First-principles data

1. tetragonal ThMn2Si2 in I4/mmm, no. 139: PBE volume 16.5 Å^3/atom; vs experiment: volume 16.70 Å³/atom (diffraction)
2. Cd2P2O7 in C2/m: PBE0 volume 12.6 Å^3/atom; vs experiment: Cd2P2O7 (P-1): volume 12.12 Å³/atom (292 K, diffraction)
3. trigonal Ba2ThP2 in P-3m1, no. 164: r²SCAN+rVV10 volume 36.8 Å^3/atom
4. Zr3ICl2 in C2/m: optB86b-vdW volume 25.1 Å^3/atom
5. tetragonal BaMgSi in P4/nmm, no. 129: PBE volume 28.4 Å^3/atom; vs experiment: volume 27.88 Å³/atom (diffraction)
6. cubic CdSc2O4 in Fd-3m, no. 227: r2SCAN volume 13.0 Å^3/atom
7. orthorhombic strontium digallide (SrGa2) in Imma, no. 74: PBEsol volume 22.7 Å^3/atom
8. orthorhombic PbUSe3 in Pnma, no. 62: r²SCAN+rVV10 volume 27.2 Å^3/atom
9. Pb3ZnGe5O14 in P321: r2SCAN volume 13.6 Å^3/atom
10. tetragonal calcium amide (Ca(NH2)2) in I4_1/amd, no. 141: r2SCAN volume 9.8 Å^3/atom
11. hexagonal InNbS2 in P-6m2, no. 187: r2SCAN volume 20.8 Å^3/atom
12. orthorhombic Li5HO2 in Imm2, no. 44: r2SCAN volume 9.1 Å^3/atom
13. triclinic Cs2Li2GeO4 in P-1, no. 2: r2SCAN volume 16.7 Å^3/atom; vs experiment: volume 16.72 Å³/atom (diffraction)
14. cubic AcBO3 in Pm-3m, no. 221: r2SCAN volume 10.2 Å^3/atom
15. monoclinic La6Ni8H in C2, no. 5, non-spin-polarized: r2SCAN volume 20.4 Å^3/atom
16. hexagonal RaSrO2 in P6_3/mmc, no. 194: r2SCAN volume 19.8 Å^3/atom